Computed values

Calculations on RuO2 [P42/mnm] with revTPSS yield an atomic volume of 10.5 Å^3/atom. In experiments on RuO2 (P42/mnm), the volume is 10.46 Å³/atom (diffraction). Calculations on ZrSnO4 [Cmmm] with DFT (PBEsol) yield an E<sub>form</sub> of -2.60 eV atom⁻¹.